Task: estimate the LDA result for Ti$_3$GaC (space group Cmcm) (-2.4% uniaxial strain along [001], other dimensions held).
Answer: density of states within about 0.2 eV of the Fermi energy 0.706 states/eV per atom

Q: What does r²SCAN give for PtGe$_2$ (space group Fm$\bar{3}$m)?
A: The maximum zone-centre vibrational frequency of the computational cell is 220.0 cm^-1.

Task: estimate the optB88-vdW result for HfZr$_2$TiN$_2$ (space group Pm).
Answer: density of states within about 0.2 eV of the Fermi energy 0.492 states/eV per atom

Task: estimate the SOGGA result for In$_2$Al$_2$PBi$_3$ (space group P3m1) (on the lattice of In2Al2PSb3) (remark: without LO-TO splitting).
Answer: ω$_{max}$(Γ) 426 cm^-1

Q: What does AM05 give for MgZnTiSnO$_6$ (space group R3)?
A: The mean high-frequency relative permittivity is 4.779, the zero-frequency electronic refractive index (directional average) is 2.186 and the n$_e$ − n$_o$ is -0.209.

Task: estimate the r²SCAN result for La$_2$Rh$_4$NiPdB$_2$ (space group I4/mmm).
Answer: ΔE$_f$ -0.69 eV atom⁻¹

Task: estimate the r²SCAN result for MgHg$_3$S$_3$Te (space group Pmn2$_1$) (on the lattice of CdHg3S3Te).
Answer: ⟨d$_{NN}$⟩ 2.564 Å and mean distance d$_{avg}$ of the 4 nearest atoms from the Mg site 2.566 Å

Task: estimate the rVV10 result for HfVS$_2$Se$_2$ (space group C2/m).
Answer: density of states within about 0.2 eV of the Fermi energy 0.469 states/eV per atom, spin polarization near E$_F$ 83.35 %, polycrystalline shear modulus in the Voigt-Reuss-Hill approximation 23.75 GPa, E$_{VRH}$ 59.45 GPa, largest local spin magnetic moment μ$_{spin}$ 1.143 μB and ν$_H$ 0.251

Task: estimate the PBEsol result for InAlSb$_2$ (space group P$\bar{4}$m2) (-1% biaxial strain in the (001) plane).
Answer: calculated lowest direct band-gap energy E$_{dir}$ 0.516 eV

Task: estimate the r2SCAN+D3(BJ) result for H$_2$HgNCl (space group Pmma) (+0.5% uniaxial strain along [010]).
Answer: frequency of the lowest Γ-point optical mode (negative values denote imaginary frequencies) 45.05 cm^-1

Q: What does HSE06 give for Be$_5$Zn (space group F$\bar{4}$3m)?
A: The ν$_H$ is 0.129, the isotropic aggregate V$_P$ is 8.956 km/s, the S-wave velocity of the polycrystalline material is 5.845 km/s and the Debye temperature from elastic wave velocities is 915.2 K.

Task: estimate the PET-MAD-S 1.6 (machine-learned potential) result for MgCd2TeSe2 (space group C2/m).
Answer: maximum zone-centre vibrational frequency of the computational cell 232.3 cm^-1

Task: estimate the PET-OMat-S (machine-learned potential) result for MnCr2Se4 (space group P-1) (remark: doubtful).
Answer: volume 20.4 Å3/atom

Q: What does LDA give for SiP (space group R$\bar{3}$m) (at 1.5 GPa)?
A: The volume is 18.8 Å3/atom.
Experiment gives SiP (Cmc21) at ambient pressure a volume of 20.64 Å³/atom (293 K, diffraction).

Q: What does r²SCAN give for SnSi$_3$ (space group P$\bar{6}$m2) (-0.5% uniaxial strain along [0001])?
A: The average transverse strain is 0.075 %.

Q: What does MACE-MPA-0 (machine-learned potential) give for SrMgSbH (space group P3m1)?
A: The volume is 23.1 Å3/atom.

Task: estimate the PBEsol result for RbAgGaF$_6$ (space group C2).
Answer: frequency of the lowest Γ-point optical mode (negative values denote imaginary frequencies) 47.10 cm^-1

Q: What does SevenNet-0 (machine-learned potential) give for Sr$_3$CaN$_2$F$_2$ (space group R$\bar{3}$m)?
A: The ΔE$_f$ is -1.91 eV atom⁻¹.

Q: What does MACE-MPA-0 (machine-learned potential) give for LaPdGe (space group P6$_3$/mmc)?
A: The volume is 23.5 Å3/atom.

Q: What does optB86b-vdW give for SrAg$_3$Ga$_2$ (space group P6/mmm)?
A: The ΔE$_f$ is -0.25 eV atom⁻¹.

Q: What does SevenNet-0 (machine-learned potential) give for Ca$_2$Ag$_3$La (space group P4/mmm) (remark: without LO-TO splitting)?
A: The ω$_{max}$(Γ) is 154 cm^-1.

Task: estimate the PET-OMAD-S (machine-learned potential) result for In3GaP3Bi (space group Pmm2) (remark: without LO-TO splitting).
Answer: ω$_{max}$(Γ) 329 cm^-1

Task: estimate the B3PW91 result for AlIn$_3$Sb$_4$ (space group P$\bar{4}$3m).
Answer: calculated energy gap 1.05 eV

Q: What does DD-RSH-CAM give for KPH2 (space group Imm2)?
A: The calculated energy gap is 4.12 eV.

Q: What does MACE-MPA-0 (machine-learned potential) give for MgGaPO (space group Pca21)?
A: The polycrystalline shear modulus in the Voigt-Reuss-Hill approximation is 31.20 GPa, the E$_{VRH}$ is 82.93 GPa, the ν$_H$ is 0.329, the isotropic aggregate V$_P$ is 5.830 km/s, the S-wave velocity of the polycrystalline material is 2.942 km/s and the Debye temperature from elastic wave velocities is 387.8 K.

Task: estimate the PET-OMat-S (machine-learned potential) result for ZnY$_4$Se$_7$ (space group Cm).
Answer: volume 25.1 Å3/atom

Q: What does PBEsol give for SrZn$_3$Si (space group I4mm)?
A: The polycrystalline shear modulus in the Voigt-Reuss-Hill approximation is 43.16 GPa, the E$_{VRH}$ is 107.0 GPa, the elastic tensor component C$_{11}$ is 131.8 GPa, the elastic tensor component C$_{12}$ is 20.06 GPa, the elastic tensor component C$_{13}$ is 50.57 GPa and the elastic tensor component C$_{33}$ is 110.5 GPa.

Task: estimate the PBEsol result for Ca$_2$MgAsSb (space group Cmc2$_1$) (at 6 GPa) (remark: doubtful).
Answer: mean high-frequency relative permittivity 11.06 and zero-frequency electronic refractive index (directional average) 3.325

Q: What does BLYP give for AgZnVS$_4$ (space group I$\bar{4}$) (remark: doubtful: the gap is so narrow that the bands may be inverted)?
A: The hole effective mass (harmonic mean over directions) is 0.936 mₑ.

Task: estimate the WC result for InAu2Sb (space group R-3m).
Answer: volume 22.4 Å3/atom

Task: estimate the r²SCAN result for MnAl5 (space group Amm2).
Answer: unit cell dimension a 4.473 Å, b-axis length 8.084 Å, cell length c 4.661 Å, D$_{calc}$ 3.740 g/cm^3, ⟨d$_{NN}$⟩ 2.619 Å and average distance between Mn and its 12 nearest neighbours 2.686 Å

Q: What does r2SCAN+rVV10 give for Sn3SiS4Te4 (space group P1)?
A: The volume is 32.1 Å3/atom.